Computed values

BaPbSn<sub>2</sub>O<sub>6</sub> (space group R32) by DFT (PBEsol) → lowest optical phonon at the zone centre (negative if imaginary) -72.01 cm⁻¹, mean electronic relative permittivity 5.602, long-wavelength refractive index (mean over directions) 2.367
SbAlI6 (space group C2/m) by PET-OMat-S+D3(BJ) (machine-learned potential) → volume 41.4 Å³/atom [experiment: volume 43.04 Å³/atom (diffraction)]
InGa<sub>2</sub>Al<sub>2</sub>P<sub>5</sub> (space group I-4m2), (001) plane strained biaxially by -1.5% by DFT (PBEsol) (remark: doubtful) → mean electronic relative permittivity 9.769, long-wavelength refractive index (mean over directions) 3.126
zinc telluride (space group R3m) by hybrid DFT (HSE06) → calculated smallest direct gap 2.178 eV, shear modulus (Hill average) 23.96 GPa, Young's modulus (Hill average) 61.52 GPa, elastic constant C11 81.94 GPa, elastic constant C12 33.86 GPa, elastic constant C13 25.22 GPa [experiment: ZnTe (F-43m): shear modulus 23.5 GPa, Young's modulus 61 GPa (literature aggregate value); ZnTe (zinc blende, F-43m): band gap 2.25 eV]
GaAl<sub>4</sub>PAs<sub>4</sub> (space group R3m) by hybrid DFT (HSE06) → calculated smallest direct gap 2.284 eV
CdSiS (space group P3m1) by r2SCAN+rVV10 → volume 21.7 Å³/atom
titanium trichloride, 2D slab by DFT (r2SCAN) → magnetic moment 0.25 μB/atom
Ta<sub>2</sub>SiSeTe (space group P3m1) by rev-vdW-DF2 → bulk modulus 54 GPa